First-principles data

Ta3CN2 [Pmm2], -2.4% uniaxial strain along [100], other dimensions held by PBEsol => DOS near EF (about ±0.4 eV) 0.239 states/eV per atom, strain energy 15.09 meV atom⁻¹, stress along the uniaxial loading direction (positive for tension) -17.95 GPa
4H-copper by MACE-MPA-0 (machine-learned potential) => volume per atom 12.0 Å³/atom; vs lab value: Cu (Fm-3m): volume = 11.81 Å³/atom (diffraction)
HfV3O8 [No. 71] by PBE => softest optical mode frequency at q = 0 (negative if unstable) -95.64 cm⁻¹
titanium disulfide (TiS2) [No. 164], constrained to the SnS2 lattice by PBE+D3(BJ) => Voigt–Reuss–Hill shear modulus 15.36 GPa, Hill-averaged Young's modulus 29.99 GPa, C11 75.94 GPa, C12 1.58 GPa, C13 -4.85 GPa
hexagonal tungsten carbide by CHGNet 0.3.0 (machine-learned potential) (remark: without LO-TO splitting) => highest phonon wavenumber at q = 0 (without LO–TO splitting) 415 cm⁻¹
PtHg2 [P4/mmm], +1.5% uniaxial strain along [110] by vdW-DF2 => theoretical Eg 0.00 eV
ZrPdSi2 [No. 31], uniaxial strain ε = +1% along [001] by PET-MAD-S 1.6 (machine-learned potential) => strain energy 0.930 meV atom⁻¹, stress along the uniaxial loading direction (positive for tension) 1.941 GPa
rock-salt InSb [Fm-3m], +1.5% biaxial strain in the (001) plane by SevenNet-l3i5 (machine-learned potential) => softest optical mode frequency at q = 0 (negative if unstable) -25.90 cm⁻¹
GaP [P-6m2] by PBE => ΔHf 0.11 eV/atom; vs lab value: GaP (F-43m): formation enthalpy = -103.8 kJ/mol (from red phosphorus)
chalcopyrite AgGaSe2 [I-42d] by PBEsol => C33 71.31 GPa, C44 23.55 GPa, Hill-averaged Poisson ratio 0.361, longitudinal acoustic velocity (polycrystalline average) 3.864 km/s, transverse elastic wave velocity in the polycrystal 1.804 km/s, Debye temperature derived from elastic moduli 208.8 K; vs lab value: C33 = 70.7 GPa (inelastic neutron scattering), C44 = 21.2 GPa (inelastic neutron scattering), Debye temperature = 156 K (chalcopyrite)
CuLi2F3 [No. 139] by PBE => ΔHf -2.17 eV/atom
titanium orthosilicate (TiSiO4) [No. 164] by SevenNet-l3i5 (machine-learned potential) => ΔHf -2.85 eV/atom
potassium aluminum molybdate (KAlMo2O8) [No. 164] by LDA (remark: doubtful) => directionally averaged hole effective mass (harmonic mean) 2.606 mₑ
LiCaHSiO4 [No. 4] by MACE-MPA-0+D3(BJ) (machine-learned potential) => ΔHf -2.70 eV/atom
W2MoS3Se3, free-standing 2D crystal, in-plane strain: +3%, biaxial by PBE (remark: doubtful) => electron affinity 4.18 eV
wurtzite ZnS [P63mc], +1.5% biaxial strain in the (10-10) plane by PBEsol => static dielectric constant κ 9.1; vs lab value: unstrained ZnS (F-43m): static permittivity = 8.9 (300 K, oscillator fit to infrared reflectivity)
Rb4GaVF12 [No. 164], +3% strain along [0001], no Poisson relaxation by PBE (remark: doubtful) => directionally averaged hole effective mass (harmonic mean) 6.409 mₑ
NiO, sheet, -1.5% biaxial strain in its plane by HSE03 (remark: doubtful: the cells may be in different spin or electronic states, so their differences needn't come from the stated change) => net magnetization 0.00 μ_B/atom
SnCdSSe, free-standing 2D crystal, in-plane strain: +0.8%, biaxial by LDA => strain energy 0.470 meV atom⁻¹, avg. in-plane σ2D (tension > 0) 0.217 N/m
In4AlAs5 [I-4m2], -2.4% uniaxial strain along [100] by MACE-MPA-0 (machine-learned potential) => strain energy 3.326 meV atom⁻¹, stress along the uniaxial loading direction (positive for tension) -1.569 GPa
Ge2ZrTiO6 [No. 123] by PBE => volume per atom 12.9 Å³/atom
YPd2Si2 [No. 139] by PET-MAD-S 1.6 (machine-learned potential) => softest optical mode frequency at q = 0 (negative if unstable) 106.1 cm⁻¹
NaPVO4 [C2/c] by PBE+U => ΔHf -2.53 eV/atom
HfWTi2O8 [No. 35] by PBEsol => volume per atom 11.1 Å³/atom